Computed values

When a fluorine dopant on an oxygen site (F_O) (6-fold site) in A-lanthana (under -1% of biaxial strain in the (0001) plane, 16.7% F) is calculated with PBE+D3(BJ), the theoretical largest energy gap near the Fermi level is 3.759 eV and the theoretical ε(lowest unoccupied) − ε(highest occupied) is 0.000 eV. Experiment gives undoped La2O3 (P-3m1) a band gap of 5.5 eV (optical edge).
When the neutral magnesium vacancy (V_Mg) in Au3Mg2 (space group P-3m1) (30-atom cell) is calculated with PBE+D3(BJ), the density of states within about 0.4 eV of the Fermi energy is 0.310 states/eV per atom.
When a chlorine dopant on a phosphorus site (Cl_P) in MoP (molybdenum phosphide) (space group P3m1) (1 in 18) is calculated with DFT (PBEsol), the density of states within about 0.4 eV of the Fermi energy is 0.425 states/eV per atom.
We ran DFT (PBE) on PdZnZr2 (space group P4/mmm) (remark: doubtful: it includes the strain energy of another functional's geometry) and found that its ΔHf is -0.44 eV atom⁻¹.
When a two-dimensional crystal of GaIn3Se4 (space group Pm) (2 layers) is calculated with r²SCAN+D3(BJ), the CBM effective mass is 0.17 m_0.
When a (110) film of BSb (about 8 Å thick) is calculated with DFT (PBEsol), the ionization energy is 4.82 eV.
We ran PET-OMat-S (machine-learned potential) on a (010)-oriented MoPt2-type Pt2V surface (space group Immm) (9.5 Å film) and found that its E_surf is 2.54 J m-2.
We ran HSEsol on LuO6Sc2Y (space group R3) and found that its theoretical Eg is 6.01 eV.
When a two-dimensional crystal of Br4CoZn is calculated with DFT (PBEsol), the maximum spin magnetic moment on a single atom is 2.369 Bohr magnetons.
When GePd6Pt2Si7 (space group Pm) is calculated with PET-MAD-S 1.6 (machine-learned potential), the K0 is 153 GPa.
We ran DFT-LDA on a rhodium dopant on an iron site (Rh_Fe) in FeAs2 (iron diarsenide) (space group Pnnm) (1 in 8) (remark: doubtful: it includes the strain energy of another functional's geometry) and found that its energy of substitution is -0.14 eV.
When a two-dimensional crystal of PbSeO3 (lead selenite) is calculated with DFT (PBEsol), the ΔHf is -1.00 eV atom⁻¹.
We ran DFT (PBEsol) on a (11-20)-oriented AlGa3N4 surface (space group P3m1) (6.4 Å film) and found that its CBM depth below vacuum is 4.07 eV.
We ran DFT (PBEsol) on a (11-20)-oriented CHfNTi surface (space group R3m) (4.7 Å film) and found that its WF is 3.31 eV.
When a (100)-oriented As2CaNi2 surface (space group I4/mmm) (6.2 Å film) is calculated with PW91, the density of states within about 0.2 eV of the Fermi energy is 0.569 states/eV per atom.
We ran PBE+D3(BJ) on S3SeW2 (space group P3m1) and found that its lattice parameter a is 3.184 Å and its cell parameter along the c axis is 12.29 Å.
When CSi5Sn4 (space group P1) is calculated with DFT (PBE), the lattice parameter a is 3.970 Å, the unit cell dimension b is 5.677 Å, the cell parameter along the c axis is 10.77 Å, the density is 4.516 g/cm3, the average nearest-neighbour interatomic distance is 2.307 Å and the C–neighbour distance averaged over the 4 closest atoms is 2.121 Å.
We ran DFT-LDA on the (110) surface of zinc-blende InP (space group F-43m) (12.4 Å film) and found that its E_surf is 0.79 J m-2. When it is measured, the surface energy is 0.86 J/m² (single crystal, (110) face, indentation bend fracture).
We ran DFT (PBE) on the neutral indium vacancy (V_In) in calcite-type indium orthoborate (40-atom cell, from the pure elements) and found that its E_form is 8.96 eV.
When the neutral germanium vacancy (V_Ge) (site 2 of 5) in Ge5Si3 (space group P3m1) (32-atom cell) is calculated with r2SCAN meta-GGA (remark: doubtful: the moment doesn't fit the electron count, so bands are partly filled on this k-mesh), the net spin magnetisation per cell is 0.551 Bohr magnetons and the maximum spin magnetic moment on a single atom is 0.032 Bohr magnetons.
We ran DFT (PBE) on HfPtSi (space group Pnma) and found that its atomic volume is 16.3 Å³/atom. Experimentally, it has a volume of 15.91 Å³/atom (diffraction).
When LaO6RuSr2 (space group R-3) is calculated with MACE-MPA-0 (machine-learned potential), the elastic stiffness constant C44 is 30.23 GPa, the highest Γ-point phonon frequency of the simulation cell is 690.7 1/cm, the VRH Poisson's ratio is 0.361, the speed of sound (longitudinal, polycrystalline) is 5.373 km/s, the isotropic aggregate VS is 2.505 km/s and the θD from the mean sound velocity is 339.6 K.
When the (010) surface of Al5GaSb6 (space group Cm) (19.8 Å film) is calculated with DFT (PBE), the E_surf is 0.57 J m-2.
When GeO8Si2Sn (space group C2) is calculated with DFT (PBEsol), the CBM effective mass is 0.60 m_0.